Zn₂BeN₂ (space group P6₃/mmc, no. 194) | hybrid DFT (HSE06) | theoretical lowest direct bandgap 0.82 eV | mass density 5.56 g/cc
BaCaTc₂O₆ (space group R32, no. 155) | hybrid DFT (HSE06) | theoretical lowest direct bandgap 2.77 eV | mass density 6.29 g/cc | energy relative to the most stable decomposition products 56 meV/atom
KMn₄AsTe₃ (space group I4mm, no. 107) | hybrid DFT (HSE06) | theoretical lowest direct bandgap 0.71 eV
TlAgCuO₄ (space group C2/c, no. 15) | DFT (r2SCAN) | theoretical lowest direct bandgap 0.53 eV
1T-LiTiSe₂ | hybrid DFT (HSE06) | theoretical lowest direct bandgap 1.60 eV
Ba₂TeCl₃ (space group I4/mmm, no. 139) | hybrid DFT (HSE06) | theoretical lowest direct bandgap 2.43 eV
BaAl2Se4 (space group Ama2) | hybrid DFT (HSE06) | theoretical lowest direct bandgap 4.00 eV
sulvanite-type Cu3TaS4 (space group P-43m) | hybrid DFT (HSE06) | theoretical lowest direct bandgap 3.43 eV
K₂LiV₃O₉ (space group Pna2₁, no. 33) | r2SCAN+U | theoretical lowest direct bandgap 2.44 eV
KLiV2O6 (space group C2/c) | DFT (r2SCAN) | theoretical lowest direct bandgap 3.55 eV
Ag₃PS₃ (space group R3, no. 146) | r2SCANh | theoretical lowest direct bandgap 2.45 eV | mass density 5.12 g/cc | energy relative to the most stable decomposition products 76 meV/atom
(PCl₄)(ClO₄) (space group I4̄, no. 82) | r2SCAN+D4 | theoretical lowest direct bandgap 3.34 eV
MnO (space group I4̄m2, no. 119) | hybrid DFT (HSE06) | theoretical lowest direct bandgap 2.00 eV
Cs₃LaBr₆ (space group P2₁/c, no. 14) | hybrid DFT (HSE06) | theoretical lowest direct bandgap 5.90 eV
Cs₃PaO₄ (space group P4/mmm, no. 123) | hybrid DFT (HSE06) | theoretical lowest direct bandgap 1.26 eV
orthorhombic K₃SbS₄ | hybrid DFT (HSE06) | theoretical lowest direct bandgap 3.39 eV
Cs2Al2Sb2O7 (space group P-3m1) | hybrid DFT (HSE06) | theoretical lowest direct bandgap 4.87 eV | theoretical E_gap with SO coupling 4.63 eV | mass density 4.30 g/cc | energy relative to the most stable decomposition products 56 meV/atom
KSbO₃ (space group Fd3̄m, no. 227) | hybrid DFT (HSE06) | theoretical lowest direct bandgap 3.52 eV
NaCuNiF₆ (space group P4₂nm, no. 102) | r2SCAN+U | theoretical lowest direct bandgap 1.50 eV
Li₂ZnF₄ (space group Fd3̄m, no. 227) | hybrid DFT (HSE06) | theoretical lowest direct bandgap 7.57 eV
LiCH₃ (space group I4̄3m, no. 217) | hybrid DFT (HSE06) | theoretical lowest direct bandgap 4.80 eV
K₂LiNbO₄ (space group I4̄, no. 82) | hybrid DFT (HSE06) | theoretical lowest direct bandgap 6.08 eV
Ag₂InGaTe₄ (space group I4̄, no. 82) | hybrid DFT (HSE06) | theoretical lowest direct bandgap 1.08 eV [expt.: AgGa0.5In0.5Te2 (alloy, I-42d): band gap = 1.14 eV (film, optical absorption)]
Al₃RhO₆ (space group R3̄, no. 148) | r2SCAN+rVV10 | theoretical lowest direct bandgap 2.87 eV
NaLi₂GaP₂ (space group Pmc2₁, no. 26) | hybrid DFT (HSE06) | theoretical lowest direct bandgap 1.45 eV
Li2MgZnP2 (space group P-4m2) | r2SCANh | theoretical lowest direct bandgap 2.18 eV | mass density 2.75 g/cc | energy relative to the most stable decomposition products 18 meV/atom
Cs₂Ba₃SiCl₄ (space group Immm, no. 71) | HSEsol | theoretical lowest direct bandgap 0.44 eV | mass density 3.76 g/cc | energy relative to the most stable decomposition products 29 meV/atom
CdHfO₃ (space group Pnma, no. 62) | hybrid DFT (HSE06) | theoretical lowest direct bandgap 4.06 eV
LiFeSi₂O₆ pyroxene (space group C2/c, no. 15) | DFT (r2SCAN) | theoretical lowest direct bandgap 2.09 eV
Au₃TaS₄ (space group P4̄3m, no. 215) | hybrid DFT (HSE06) | theoretical lowest direct bandgap 2.10 eV
PbMnO(BO₃) (space group Pnma, no. 62) | r2SCAN+U+rVV10 | theoretical lowest direct bandgap 1.11 eV
LiVO2 (space group Cmcm) | r2SCAN+U | theoretical lowest direct bandgap 1.45 eV